Simulation summary

Crystal, Space group, Case, experiment, Method, Remark, Result
Al2AsSb, R3m, +1.5% biaxial strain in the (0001) plane, -, PBE+D3(BJ), -, strain-induced change in total energy 4.433 meV atom⁻¹; mean in-plane stress σ_∥ (positive = tensile) 1.895 GPa
half-Heusler ScAuSn, F-43m, -1.5% uniaxial strain along [001], unstrained ScAuSn (F-43m): volume = 22.04 Å³/atom (diffraction), DFT (r2SCAN), -, cell volume per atom 22.4 Å³ per atom
InFe2O4, R-3m, -, -, DFT (PBEsol), -, cell volume per atom 11.8 Å³ per atom
Ruddlesden–Popper bilayer strontium ruthenate, I4/mmm, -, -, DFT (PBE), -, electronic density of states near the Fermi level (within about 0.4 eV) 0.388 states/eV per atom; spin polarization near E_F -28.69 %; max. atomic spin moment m_s 1.072 μ_B
rock-salt AgCl, Fm-3m, started as rocksalt, volume = 21.33 Å³/atom (diffraction), GFN1-xTB (tight binding), -, cell volume per atom 21.7 Å³ per atom
Pd3Al2, Fmmm, -, -, PET-OMAD-S (machine-learned potential), -, formation energy from the elements -0.85 eV atom⁻¹
SnGe, P63/mmc, -, -, DFT (PBE), -, DOS at the Fermi level 0.465 states/eV per atom; VRH shear modulus G 12.96 GPa; isotropic Young's modulus in the Voigt–Reuss–Hill (VRH) scheme 35.63 GPa; relative energy E_rel (reference: C2/m structure) 43.40 meV atom⁻¹
GaScP2O8, P-4, +2% biaxial strain in the (001) plane, -, DFT (r2SCAN), -, strain-induced change in total energy 1.036 meV atom⁻¹; mean in-plane stress σ_∥ (positive = tensile) 0.494 GPa
zinc-blende gallium antimonide, F-43m, -, "Knoop hardness = 448 kgf/mm² (zincblende, 300 K), longitudinal speed of sound = 4.3 km/s, transverse speed of sound = 2.52 km/s, Debye temperature = 266 K", DFT (PBEsol), -, "theoretical Vickers hardness (H_v, empirical model) 4.605 GPa; polycrystalline longitudinal sound velocity 4.050 km s⁻¹; aggregate shear-wave velocity V_S 2.341 km s⁻¹; elastic-constant Debye temperature T_D 253.1 K"
MoSeTe, P63mc, -0.5% biaxial strain in the (0001) plane, -, PBE+D3(BJ), -, strain perpendicular to the (0001) plane 0.214 %
body-centered cubic barium, -, -, "volume = 62.50 Å³/atom (5 K, diffraction)", DFT (PBEsol), -, cell volume per atom 58.0 Å³ per atom
AuSbPBr, P3m1, -, -, PBE+D3(BJ), -, formation energy from the elements 0.04 eV atom⁻¹
Zr4TiN5, Immm, -, -, SevenNet-0 (machine-learned potential), without LO-TO splitting, highest Γ-point phonon frequency 504 cm^-1
Ge2SiN4, Cc, -, -, LAK, -, effective mass of electrons 0.31 m_0
bcc gold, -, -, Au (Fm-3m): volume = 16.96 Å³/atom (diffraction), rVV10, -, cell volume per atom 18.7 Å³ per atom
In3GaPAs3, Amm2, -, -, vdW-DF-cx, doubtful: it includes the strain energy of another functional's geometry, formation energy from the elements -0.22 eV atom⁻¹